Calculated properties

| Crystal | Space group | System | Theory | V/N [Å3/atom] | measured |
|---|---|---|---|---|---|
| tetragonal Ti4PtLi | P4/mmm | - | PET-OMat-S (machine-learned potential) | 16.9 | - |
| tetragonal CdGa2Se4 | P-42m | - | r2SCAN meta-GGA | 26.1 | CdGa2Se4 (I-4): volume = 25.28 Å³/atom (diffraction) |
| orthorhombic ordered Ba0.5Sr0.5O2 | Cmmm | biaxial ε∥ = -1%, (100) plane | r2SCAN+D4 | 15.0 | - |
| wurtzite ZnS | P63mc | +2.4% [11-20] uniaxial strain | MS-PBEl | 20.3 | unstrained ZnS (P63mc): volume = 19.81 Å³/atom (diffraction) |
| cubic HfIrPdIn | F-43m | - | DFT (PBEsol) | 17.0 | - |
| rhombohedral BaMgAg2 | R-3m | - | AM05 | 27.7 | - |
| tetragonal CrCu2Pd | P4/mmm | - | r2SCAN meta-GGA | 13.3 | - |
| β-BaZn2As2 | I4/mmm | - | DFT (PBEsol) | 22.1 | BaZn2As2 (Pnma): volume = 23.19 Å³/atom (diffraction) |